With r2SCAN meta-GGA, we obtain for monoclinic Ni2Fe2Co2Pd in Pm, #6 (Pm ordered phase, 42% dissimilar pairs) a magnetic moment of 1.58 μB per atom.
Calculations on SrZnO2 in R-3m with DFT (PBEsol) yield an elastic constant C13 of 51.18 GPa, an elastic constant C33 of 189.3 GPa, an elastic constant C44 of 4.22 GPa and a Poisson's ratio (Hill average) of 0.395.
Calculations on tetragonal BaSrCaFeO6 in P4_2/mmc, #131 with HSE06 hybrid DFT (remark: doubtful: it includes the strain energy of another functional's geometry) yield a formation energy of -2.04 eV per atom.
Experiment gives La5Si4 (P41212) a volume of 27.78 Å³/atom (diffraction). With DFT (PBEsol), we obtain for monoclinic La5Si4 in C2/m, #12 a volume of 25.8 Å³ per atom.
Calculations on monoclinic Sb2STe2 in Cm, #8 with r2SCAN meta-GGA yield a hole mass (harmonic mean over directions) of 0.365 m_e.
With MACE-MPA-0 (machine-learned potential), we obtain for hexagonal UReB3 in P6_3/mmc, #194 (uniaxial strain ∥ [11-20]: +1.6%) (remark: without LO-TO splitting) a highest zone-center phonon of 850 cm⁻¹.
Calculations on K2TaNbO6 in Cm (+2% uniaxial strain along [001], other dimensions held) with HSE06 hybrid DFT yield an electron effective mass of 0.63 electron masses.
Calculations on cubic LaRuZn4 in F-43m, #216 with rVV10 yield a density of states within about 0.2 eV of the Fermi level of 0.657 states/eV per atom, a shear modulus (Hill average) of 31.59 GPa, a Young's modulus (Hill average) of 85.16 GPa, an elastic constant C11 of 138.3 GPa, an elastic constant C12 of 70.83 GPa and an elastic constant C44 of 30.23 GPa.
With DFT (PBEsol), we obtain for Sc2Ge2Te7 in C2/m a formation energy of -0.34 eV per atom.
With HSE06 hybrid DFT, we obtain for cubic Mn3Sn in Pm-3n, #223 (remark: not the ground state) a magnetic moment of 3.15 μB per atom.
With DFT (PBEsol), we obtain for orthorhombic TaV2Ni6Hg3 in Cmmm, #65 an elastic Debye temperature of 295.2 K.
With DFT (PBEsol), we obtain for tetragonal BaNiIrSi2 in I-4m2, #119 a volume of 19.3 Å³ per atom.
Calculations on rhombohedral Pd2CuSn4 in R-3m, #166 (under biaxial strain of +3% in the (11-20) plane, other dimensions fixed) with GAM yield a density of states within about 0.2 eV of the Fermi level of 0.427 states/eV per atom, an energy relative to the unstrained cell of 14.06 meV/atom and a mean in-plane stress, positive in tension of 3.224 GPa.
With DFT (PBEsol), we obtain for orthorhombic YCuO3 in Pbcm, #57 a volume of 11.9 Å³ per atom.
With r2SCAN meta-GGA, we obtain for trigonal Hf2Zr3N4 in P-3m1, #164 (3 GPa) a change in volume of -1.268 %.
With LAK, we obtain for tetragonal La2CrRu3P4 in P-4m2, #115 (remark: doubtful) a calculated band gap of 0.00 eV.